Within r2SCAN+rVV10, Sr3(BO3)2 (strontium orthoborate) (R-3c, no. 167) is found to have a volume of 13.2 Å³/atom. Experiment gives it a volume of 13.48 Å³/atom (diffraction).
Ni2V2O7 (nickel pyrovanadate) (Fdd2, no. 43) was studied in r2SCAN+U, where its shear modulus equals 21 GPa and its Young's modulus equals 59 GPa.
Within r2SCAN, BaMn3RuF11 (P63, no. 173) is found to have a volume of 14.1 Å³/atom.
Ag3ZnO2 (Pc, no. 7) was studied in r2SCAN, where its density equals 8.16 g/cm³, its energy above competing phases equals 48 meV/atom, its cohesive energy equals 3.21 eV/atom and its states at Fermi level equals 0.07 per eV per atom.
tetragonal iron(II) sulfide was studied in BEEF-vdW, where its density equals 3.85 g/cm³ and its states at Fermi level equals 0.17 per eV per atom. As measured, it has a density of 4.3 g/cm³ (mackinawite, natural mineral, minor Ni, calculated from X-ray cell).
Within r2SCAN+DMFT at 600 K, paramagnetic, VSiSe3 (R-3, no. 148) (double counting: following, bands: r2scan, kelvin: 600) is found to have a paramagnet's largest lasting local moment along one axis by DMFT of 2.09 μB and a largest instantaneous local moment along one axis by DMFT of 2.40 μB.
Mn2Tl3As2 (I4/mmm, no. 139) was studied in r2SCAN, where its formation energy equals -0.25 eV/atom.
TiNb2Al (Fm-3m, no. 225) was studied in r2SCAN, where its largest atomic moment equals 0.90 μB, its magnetisation equals 0.29 T, its size of the spin polarisation at Fermi level equals 18 % and its lead of parallel spins over the best other order equals 20 meV per magnetic atom.